DFT results

Cd5SSe4 (space group R3m) was studied in PET-OMat-S (machine-learned potential), where its formation energy equals -0.6 eV per atom.
double perovskite Sr2AlSbO6 was studied in GGA-PBE, where its electron effective mass equals 0.28 electron masses.
wurtzite zinc oxide was studied in DFT-LDA, where its volume equals 12 Å³ per atom. Measurements on it find a volume of 11.90 Å³/atom (293 K, diffraction).
AlSbSeTe2 (space group R3m) was studied in PET-OMat-S (machine-learned potential) (remark: doubtful: it includes the strain energy of another functional's geometry), where its formation energy equals -0.3 eV per atom.